Computed values

Within CHGNet 0.3.0 (machine-learned potential), Ti2PtCuAl2 (space group P-6m2) (-0.8% uniaxial strain along [1-100]) is found to have a strain energy of 0.223 meV atom⁻¹ and a uniaxial tensile stress (negative in compression) of -0.556 GPa.
Within PBEsol, CsAsH$_4$ (space group C2, no. 5) (remark: without LO-TO splitting) is found to have a top zone-centre optical mode of 2054 cm⁻¹.
Ge$_3$Bi$_2$Te$_6$ (space group R3m, no. 160) (+1.5% uniaxial strain along [11-20]) was studied in HSE06, where its calculated bandgap energy equals 0.00 eV. When unstrained Ge3Bi2Te6 (R-3m) is measured, the band gap is 0.24 eV (0 K, intrinsic conductivity against temperature).
CaAt$_2$ (space group P$\bar{3}$m1, no. 164) was studied in r2SCAN+rVV10, where its hole effective mass m$_h$* harmonically averaged over directions equals 0.538 m₀.